DFT results

optB88-vdW predicts that Ba8AuN2 (C2/m) (remark: doubtful: it includes the strain energy of another functional's geometry) has a formation energy of -0.45 eV per atom.
DFT (PBEsol) gives a Hf-on-Ti substitution in beta-AuTi3 (Pm-3n, cubic) (1 in 24) a substitution energy of 0.24 eV.
r2SCAN meta-GGA gives the Hf2C(10-11) surface (R-3m, rhombohedral) (11.1 Å film) a surface energy of 2.52 J/m².
PET-MAD-S 1.6 (machine-learned potential) predicts that Bi2MgBa2 (Ibam, orthorhombic) has a lowest optical phonon at the zone centre (negative if imaginary) of 44.34 cm⁻¹.
DFT-LDA predicts that GeSi5 (Pmn2_1, orthorhombic) (remark: doubtful: it includes the strain energy of another functional's geometry) has a formation energy of 0.01 eV per atom.
HSE06 hybrid DFT predicts that the (10-10) surface of MgSc2N (P63/mmc) (11.1 Å film) has a density of states within about 0.2 eV of the Fermi level of 0.571 states/eV per atom.
PBEsol+D3(BJ) predicts that Ga2Te5 (I4/m, tetragonal) has a volume of 28.0 Å³ per atom.
PET-MAD-S 1.6 (machine-learned potential) predicts that Zr2Hf4S3 (P-1, triclinic) has a formation energy of -1.21 eV per atom.
mBEEF predicts that TaSnO3 (C2, monoclinic) has a volume of 16.8 Å³ per atom. Experiment gives TaSnO3 (Pm-3m) a volume of 11.68 Å³/atom (diffraction).
HSE06 hybrid DFT gives PtFeO3 (Cmmm, orthorhombic) a magnetic moment of 0.60 μB per atom.
HSE06 hybrid DFT predicts that a neutral Y-site vacancy in a sheet of YHBrI (36-atom cell, from the pure elements) has a formation energy of 10.08 eV.
DFT-LDA gives the BiSn4Te5(1 1 0) surface (I4/m, tetragonal) (7.0 Å film) a theoretical band gap of 0.00 eV.
DFT (PBEsol) predicts that a P-on-S substitution in Cd3BeS4 (P-43m, cubic) (1 in 16) has a substitution energy of 2.46 eV.
r2SCAN meta-GGA gives Ba2MgAl2As4 (C2/m) a shortest distance between two atoms of 2.397 Å.
DFT (PBEsol) gives a neutral O interstitial in TaW4N5 (Cm) (30-atom cell) a density of states within about 0.4 eV of the Fermi level of 0.395 states/eV per atom.
r²SCAN-L predicts that cubic Laves phase Cr2Ti has a density of states within about 0.4 eV of the Fermi level of 0.680 states/eV per atom.
HSE03 predicts that the Ni2CoW(1 0 0) surface (I4/mmm, tetragonal) (7.0 Å film) (remark: doubtful: it includes the strain energy of another functional's geometry) has a surface energy of 3.02 J/m².
HSE06 hybrid DFT gives InCd2CuS4 (Fmm2, orthorhombic) a theoretical band gap of 1.53 eV.
AM05 predicts that Ni6YGe6 (P-31m, trigonal) has a density of states within about 0.4 eV of the Fermi level of 0.553 states/eV per atom.
HSE06 hybrid DFT gives the ordered Cd0.5Hg0.5Te(1 1 0) surface (I-42d, tetragonal) (9.2 Å film) a theoretical smallest direct gap of 1.663 eV.
r2SCAN meta-GGA predicts that Ag2PtY (I4/mmm, tetragonal) has a lattice constant a of 4.048 Å, a lattice constant c of 9.201 Å, a density of 11.01 g/cm³, a mean distance to the nearest neighbour of 2.862 Å and a shortest distance between two atoms of 2.862 Å.
r2SCAN meta-GGA predicts that Si substituting for Ga in CsGaSe2 (C2/c) (1 in 8) has a lattice constant a of 7.774 Å, a lattice constant b of 12.69 Å, a lattice constant c of 6.185 Å, a mean distance from the doped site to its 4 nearest neighbours of 2.416 Å and a change in volume per atom of 0.028 %.
HSE06 hybrid DFT gives Al substituting for Mo in Mo2Ga2C (P63/mmc) (25% Al) a density of states within about 0.4 eV of the Fermi level of 0.283 states/eV per atom.
DFT (PBEsol) predicts that Sc6Y2O (Fm-3m, cubic) has a density of states within about 0.4 eV of the Fermi level of 1.405 states/eV per atom.